DFT results

We ran PBEsol+D3 on lanthanum aluminum gallium oxide (La2AlGaO6) in P4/mmm ((2,2) superlattice) and found that its conduction-band effective mass is 0.54 m₀.
We ran PBEsol on MgHgO2 in P3m1 and found that its V/N is 14.3 Å^3/atom.
When BAlSb2 in P3m1 is calculated with TPSS, the theoretical bandgap energy is 0.00 eV.
When a nanosheet of niobium disulfide is calculated with PBE, the theoretical bandgap energy is 0.00 eV.
We ran PBE on a nanosheet of GeSb2Se4 (180°-twisted bilayer with Se directly above non-interfacial Se) and found that its theoretical bandgap energy is 0.00 eV.
When intermetallic Ru2RhNiAl4 in Pmm2 is calculated with PET-OMat-S (machine-learned potential), the VRH shear modulus G is 108.0 GPa, the E_VRH is 271.0 GPa, the Poisson's ratio (Voigt–Reuss–Hill average) is 0.255, the isotropic aggregate V_P is 6.648 km s⁻¹, the v_t (polycrystal) is 3.814 km s⁻¹ and the Debye temperature from elastic wave velocities is 533.9 K.
When a nanosheet of ordered In0.5Ga0.5Te (bilayer, parallel stacking, Te above a hollow site) is calculated with PBE0+D3(BJ)-ATM, the theoretical bandgap energy is 2.07 eV.
Experiment gives HfSiO4 (hafnon (zircon structure), I41/amd) a formation enthalpy of -2050.6 kJ/mol (298 K, drop solution calorimetry). When hafnium silicate in F-43m is calculated with SevenNet-l3i5 (machine-learned potential), the ΔH_f is -3.07 eV per atom.
We ran PBE+D3(BJ) on ZrHfS2Se2 in P3m1 ((2,2) superlattice) and found that its V/N is 23.0 Å^3/atom.
Experiment gives TiO2 (P42/mnm) a volume of 10.41 Å³/atom (diffraction). We ran LDA on rutile TiO2 in P42/mnm and found that its V/N is 10.1 Å^3/atom.
When a nanosheet of bismuth telluride (bilayer, 180° twist, Te on top of Te) is calculated with HSEsol, the E_vac − E_VBM is 5.51 eV.
When intermetallic CrMoNi6 in Pmm2 ((1,1) superlattice) is calculated with MACE-MPA-0 (machine-learned potential), the compression modulus is 214 GPa.